Simulation summary

Within CHGNet 0.3.0 (machine-learned potential), orthorhombic Nb<sub>2</sub>TiVO<sub>8</sub> (Cmmm) is found to have a volume of 11.6 Å³ per atom.

monoclinic In<sub>2</sub>O<sub>3</sub> (indium(III) oxide) (C2/m) was studied in HSE06, where its calculated band gap equals 2.02 eV. Experiment gives In2O3 (Ia-3) an optical gap of 3.7 eV.

Within PBEsol, Mg replacing Al in B20 PtAl (P2<sub>1</sub>3) (substituted fraction x = 1/16) is found to have a density of states within about 0.4 eV of the Fermi level of 0.282 states/eV per atom.

MgZn2O3 (Amm2) was studied in HSE06, where its calculated widest gap near the Fermi level equals 2.900 eV and its calculated gap between filled and empty levels equals 2.900 eV. In experiments on MgZn2O3 (alloy, P63mc), the band gap is 3.99 eV (film, optical transmission).

the orthorhombic Ga<sub>2</sub>Al<sub>3</sub>As<sub>3</sub>Sb<sub>2</sub> (010) surface (Imm2) (8.3 Å thick) was studied in HLE17, where its ionization potential equals 5.96 eV.

Within HSE06, cubic Ti<sub>5</sub>Cu<sub>3</sub> (Im-3m) is found to have a volume of 14.9 Å³ per atom.

Within PBEsol, Fe replacing Ru in tetragonal MgRuNi<sub>2</sub>C (P4/mmm) (substituted fraction x = 1/6) is found to have a substitution energy of 0.14 eV.

A nanosheet of monoclinic TiMnSe<sub>4</sub> (C2/m) (1L nanosheet) was studied in PET-OMat-S (machine-learned potential) (remark: doubtful: it includes the strain energy of another functional's geometry), where its energy of formation equals -0.78 eV per atom.

rhombohedral OsTlO<sub>3</sub> (R-3) was studied in HSE06, where its calculated widest gap near the Fermi level equals 0.274 eV.

Within HSE06, a nanosheet of tetragonal In<sub>2</sub>PbF<sub>4</sub> (I4/mmm) (2 monolayers) is found to have an ionization potential of 4.83 eV.

Al3BAs2P2 (Cm) was studied in GFN1-xTB (tight binding), where its longitudinal speed of sound in a polycrystal equals 6.425 km/s, its transverse speed of sound in a polycrystal equals 3.520 km/s and its elastic Debye temperature equals 437.1 K.

tetragonal BaMgCu (P4/nmm) was studied in PET-OMat-S (machine-learned potential), where its shear modulus (Hill average) equals 10.12 GPa, its Young's modulus (Hill average) equals 26.02 GPa, its elastic constant C11 equals 39.06 GPa, its elastic constant C12 equals 17.80 GPa, its elastic constant C13 equals 12.65 GPa and its elastic constant C33 equals 24.56 GPa.

the tetragonal V<sub>7</sub>Cr (100) surface (I4/mmm) (6.2 Å thick) was studied in r2SCAN, where its surface energy equals 2.78 J/m².

Within r2SCAN, the L12 Fe<sub>3</sub>Ge (311) surface (5.4 Å thick) is found to have a density of states within about 0.2 eV of the Fermi level of 0.647 states/eV per atom, a spin polarisation near the Fermi level of -31.40 % and a largest spin moment on one atom of 2.996 μB.

Within LDA, monoclinic Sc<sub>6</sub>Zr<sub>3</sub>SO<sub>2</sub> (C2/m) is found to have a volume of 17.7 Å³ per atom.

the tetragonal Sr<sub>2</sub>NbO<sub>4</sub> (100) surface (I4/mmm) (8.0 Å thick) was studied in HSEsol (remark: doubtful: it includes the strain energy of another functional's geometry), where its surface energy equals 0.98 J/m².

A neutral interstitial O atom in trigonal In<sub>7</sub>AlN<sub>8</sub> (P3m1) (48-atom simulation cell) was studied in B3PW91, where its calculated widest gap near the Fermi level equals 1.361 eV and its calculated gap between filled and empty levels equals 1.361 eV.

Ru replacing Si in akimotoite (magnesium metasilicate) (R-3) (substituted fraction x = 1/14) was studied in LDA, where its calculated widest gap near the Fermi level equals 2.721 eV and its calculated gap between filled and empty levels equals 0.123 eV. When undoped MgSiO3 (enstatite, Pbca) is measured, the band gap is 8.8 eV (300 K, normal-incidence specular reflectance).

PdGa (P213) was studied in HSEsol, where its calculated band gap equals 0.00 eV.

Within rigid-ion Morse (force field), monoclinic BaCaZn<sub>4</sub>O<sub>6</sub> (C2/m) (remark: doubtful: the cell and its end members may not have kept one structure) is found to have an energy of mixing from BaZn2O3 and CaZn2O3 in the Immm structure of 41.41 meV/atom.

the hexagonal Nb<sub>2</sub>Co<sub>3</sub>Al (10-10) surface (P6<sub>3</sub>/mmc) (8.4 Å thick) was studied in r2SCAN, where its mean distance to the nearest neighbour equals 2.387 Å, its distance between the film's outermost nuclei equals 7.099 Å and its shortest distance between two atoms equals 2.145 Å.

tetragonal Sc<sub>5</sub>Sb<sub>4</sub>S (I4/mmm) was studied in optB88-vdW (remark: doubtful: it includes the strain energy of another functional's geometry), where its energy of formation equals -1.20 eV per atom.

Within HSE06, the rhombohedral CdHgSeTe (11-20) surface (R3m) (8.9 Å thick) is found to have an electron affinity of 4.20 eV.

Within optB88-vdW, Ni substituting for Hf in Hf2Si (I4/mcm) (6.25% Ni) is found to have a density of states within about 0.4 eV of the Fermi level of 0.608 states/eV per atom.